First-principles data

At the r2SCAN+rVV10 level, ScZr2N3 (P63/mmc) shows a volume of 12 Å³/atom.
When FeVO4 (Cmcm) is measured, the volume is 11.86 Å³/atom (diffraction). At the r2SCAN+U level, iron(III) vanadate (No. 2) shows a volume of 10 Å³/atom.
At the hybrid DFT (HSE06) level, Be4AlPSe4 (No. 36) shows a volume of 18 Å³/atom.
According to vdW-DF-cx, K4Pd2PoSe2S (No. 25) has a volume of 28 Å³/atom.